Simulation summary

Crystal & Symmetry & Case & observed & Method & Remark & Result \\
\hline
cobalt platinum silicide CoPtSi & P4/nmm & - & - & PET-OMat-S (machine-learned potential) & - & formation energy -0.55 eV/atom \\
ZrTe2 & P63mc & - & - & r2SCAN+rVV10 & - & DOS near E$_{F}$ (about ±0.2 eV) 0.256 states/eV per atom \\
Ca8CoNi3 & Pm & - & - & PET-OMat-S (machine-learned potential) & - & incompressibility 24 GPa \\
C$_{10}$H$_{18}$Br$_{2}$N$_{4}$Te$_{2}$Sn & P$\bar{1}$ & - & - & r2SCAN+D3(BJ) & - & calculated band gap 3.09 eV \\
gadolinium platinum germanide GdPt$_{3}$Ge & P4mm & - & - & HSE06 & - & formation energy -1.05 eV/atom \\
Sc$_{4}$AsS$_{4}$ & C2/m & under uniaxial strain of +3% in the [100] direction & - & r2SCAN & - & maximum first-shell Sc–neighbour separation r$_{max}$ 2.701 angstrom; average lateral strain -0.627 % \\
Pb$_{4}$MgS$_{2}$Se$_{3}$ & R$\bar{3}$m & - & - & HSE12s+SOC & - & calculated band gap 0.31 eV \\
MnGa$_{4}$ intermetallic & Im$\bar{3}$m & +4.5% [110]/[001] shear strain & unstrained MnGa4 (cubic PtHg4 type, Im-3m): ordered moment 0.8 μB (for Mn, 1.5 K, neutron powder diffraction) & HSE06 & not the ground state & DOS near E$_{F}$ (about ±0.2 eV) 0.299 states/eV per atom; DOS spin polarization near E$_{F}$ 37.28 %; largest single-site spin moment (m$_{max}$) 1.821 μB; strain energy E$_{s}$ 5.907 meV/atom; shear stress 2.681 GPa \\
In4PAsSb2 & Aem2 & - & - & r2SCANh & - & calculated band gap 0.49 eV \\
ordered Mg$_{0.5}$Hg$_{0.25}$Zn$_{0.25}$S & Cm & ε$_{biax}$ = -1.5% in the (010) plane & - & PBEsol & - & median optical excitation energy 5.845 eV; strain energy E$_{s}$ 3.256 meV/atom; average of the two in-plane principal stresses (tension taken as positive) -1.449 GPa \\
ordered ZnSn$_{0.75}$Si$_{0.25}$P$_{2}$ & C2 & ε$_{biax}$ = -1.2% in the (001) plane & - & r2SCAN & - & hole eff. mass (directional harmonic avg.) 0.254 m_0; strain energy E$_{s}$ 3.397 meV/atom; average of the two in-plane principal stresses (tension taken as positive) -2.054 GPa \\
Fe$_{5}$Tl intermetallic & P4/mmm & - & - & PET-OMat-S (machine-learned potential) & - & frequency of the lowest Γ-point optical mode (negative values denote imaginary frequencies) 72.12 cm⁻¹ \\